Computed values

* Zn3GeO4 [R3m], neutral Zn vacancy (3-fold site), 32-atom cell: HSE06@PBE theoretical max. energy gap near EF 1.890 eV, theoretical electronic gap between occupied and empty levels 1.890 eV
* ScInN2 [R-3m], neutral Sc vacancy, 32-atom cell: r2SCAN (remark: doubtful: the moment doesn't fit the electron count, so bands are partly filled on this k-mesh) theoretical max. energy gap near EF 1.229 eV, theoretical electronic gap between occupied and empty levels 0.000 eV
* B4NP3 [Pmm2]: PBE theoretical max. energy gap near EF 0.720 eV, theoretical electronic gap between occupied and empty levels 0.720 eV
* marcasite-type RuSb2 [Pnnm]: HSE06 theoretical max. energy gap near EF 0.501 eV, theoretical electronic gap between occupied and empty levels 0.501 eV [measured: band gap = 0.33 eV (electrical transport)]
* rhombohedral AlGaO3 [R-3], Cd_Ga, 1 of 8 replaced: PBEsol theoretical max. energy gap near EF 3.450 eV, theoretical electronic gap between occupied and empty levels 0.000 eV [measured: AlGaO3 (alloy, R-3c): band gap = 6.45 eV (film, XPS energy-loss onset)]
* rhombohedral TlLuSe2 [R-3m], neutral Va_Se, 28-atom simulation cell: PBE0 (remark: doubtful) theoretical max. energy gap near EF 1.398 eV
* ZrSSe [Imma], Te substituting for Se, 1 in 8: HSEsol theoretical max. energy gap near EF 0.484 eV, theoretical electronic gap between occupied and empty levels 0.484 eV [measured: ZrSSe (P-3m1): band gap = 1.46 eV (single crystal, n-type, approximate)]
* rhombohedral HgCdSSe [R3m], neutral Va_S, biaxial ε∥ = -3%, (0001) plane in the ordered lattice's basis, cell size 28 atoms: LDA theoretical max. energy gap near EF 0.658 eV, theoretical electronic gap between occupied and empty levels 0.658 eV
* monoclinic Al2In3P2As3 [Cm], neutral Va_Al (site 2 of 2), 30-atom simulation cell: HSEsol (remark: doubtful: the moment doesn't fit the electron count, so bands are partly filled on this k-mesh) theoretical max. energy gap near EF 0.574 eV, theoretical electronic gap between occupied and empty levels 0.000 eV, net spin magnetic moment per cell 2 μB, max. atomic spin moment ms 0.259 μB
* monoclinic MgSiO3 [C2/m], Al_Si, Al doping level: 25%: HSEsol theoretical max. energy gap near EF 4.636 eV, theoretical electronic gap between occupied and empty levels 1.661 eV, net spin magnetic moment per cell 1 μB, max. atomic spin moment ms 0.501 μB [measured: undoped MgSiO3 (enstatite, Pbca): band gap = 8.8 eV (300 K, normal-incidence specular reflectance)]
* rhombohedral Sc3GaO6 [R-3], neutral Va_Sc (site 1 of 2), 40-atom simulation cell: HSEsol theoretical max. energy gap near EF 4.864 eV, theoretical electronic gap between occupied and empty levels 0.156 eV, net spin magnetic moment per cell 3 μB, max. atomic spin moment ms 0.350 μB
* tetragonal SrSe2 [I4/mcm], neutral Va_Sr, 24-atom simulation cell: PBEsol theoretical max. energy gap near EF 0.563 eV, theoretical electronic gap between occupied and empty levels 0.000 eV
* rhombohedral Zn2SSe [R3m]: PBEsol theoretical max. energy gap near EF 1.366 eV, theoretical electronic gap between occupied and empty levels 1.366 eV
* triclinic Si5Ge7N16 [P1], neutral Va_N (site 15 of 16), 28-atom simulation cell: SCAN (remark: doubtful) theoretical max. energy gap near EF 0.830 eV
* tetragonal AlBN2 [P-4m2]: HSE06@PBE theoretical max. energy gap near EF 4.438 eV, theoretical electronic gap between occupied and empty levels 4.438 eV
* monoclinic Al3B5N8 [Cm]: PBEsol+D3 theoretical max. energy gap near EF 3.004 eV, theoretical electronic gap between occupied and empty levels 3.004 eV
* orthorhombic Zr3HfO8 [Pmm2], Nb_Zr (site 2 of 2), 1 of 6 replaced: HSEsol theoretical max. energy gap near EF 3.365 eV, theoretical electronic gap between occupied and empty levels 1.534 eV, net spin magnetic moment per cell 1 μB, max. atomic spin moment ms 0.770 μB
* trigonal Ge2Si [P3m1]: r2SCAN theoretical max. energy gap near EF 0.700 eV, theoretical electronic gap between occupied and empty levels 0.700 eV
* rhombohedral AlGa5N6 [R3], O_N (site 4 of 4), O doping level: 16.7%: r2SCAN theoretical max. energy gap near EF 1.926 eV, theoretical electronic gap between occupied and empty levels 0.000 eV
* trigonal Al2GaInP4 [P3m1]: HSE06 theoretical max. energy gap near EF 2.043 eV, theoretical electronic gap between occupied and empty levels 2.043 eV
* trigonal W2SeTe3 [P3m1], Sb_Te (site 3 of 3), 1 of 12 replaced: rev-vdW-DF2 theoretical max. energy gap near EF 0.640 eV, theoretical electronic gap between occupied and empty levels 0.000 eV
* monoclinic SiC [C2/m]: r2SCAN theoretical max. energy gap near EF 0.564 eV, theoretical electronic gap between occupied and empty levels 0.564 eV [measured: SiC (6H, P63mc): band gap = 3.0 eV (indirect)]
* CdCl2 [R-3m]: LDA theoretical max. energy gap near EF 3.126 eV, theoretical electronic gap between occupied and empty levels 3.126 eV [measured: band gap = 6.4 eV (single crystal, near-normal-incidence reflectance)]
* CdZnSSe [P3m1], neutral Se vacancy (next to 3 Cd and 1 Zn), 32-atom cell: PBE theoretical max. energy gap near EF 1.145 eV, theoretical electronic gap between occupied and empty levels 1.145 eV [measured: Cd0.5Zn0.5S0.5Se0.5 (wurtzite, P63mc): band gap = 2.45 eV (film, 300 K, optical transmission)]
* rhombohedral NbTaLi2O6 [R3], Ti_Ta, 1 of 4 replaced: PBEsol theoretical max. energy gap near EF 3.307 eV, theoretical electronic gap between occupied and empty levels 0.000 eV
* triclinic Ga2O3 [P-1], neutral H_i, 30-atom simulation cell: PW91 theoretical max. energy gap near EF 1.867 eV, theoretical electronic gap between occupied and empty levels 0.000 eV [measured: undoped Ga2O3 (C2/m): band gap = 4.9 eV (direct)]
* monoclinic AlIn2PAs2 [Cm]: LAK theoretical max. energy gap near EF 1.491 eV, theoretical electronic gap between occupied and empty levels 1.491 eV
* GaAl2PAs2 [P3m1]: PBE theoretical max. energy gap near EF 1.220 eV, theoretical electronic gap between occupied and empty levels 1.220 eV
* AlN: PBE0@PBE theoretical max. energy gap near EF 6.187 eV, theoretical electronic gap between occupied and empty levels 6.187 eV [measured: band gap = 6.2 eV (2H, 300 K)]
* wurtzite CdSe [P63mc], neutral Cd vacancy, 36-atom cell: PBEsol theoretical max. energy gap near EF 0.635 eV, theoretical electronic gap between occupied and empty levels 0.000 eV [measured: undoped CdSe (P63mc): band gap = 1.8 eV (295 K)]
* cubic Al4As3P [P-43m], Sn_As, Sn doping level: 8.33%: r2SCAN theoretical max. energy gap near EF 1.008 eV, theoretical electronic gap between occupied and empty levels 0.000 eV
* beta-GaSe [P6_3/mmc], Cd_Ga, 1 of 16 replaced: LDA (remark: doubtful: the moment doesn't fit the electron count, so bands are partly filled on this k-mesh) theoretical max. energy gap near EF 0.365 eV, theoretical electronic gap between occupied and empty levels 0.000 eV [measured: undoped GaSe (P63/mmc): band gap = 2.0 eV]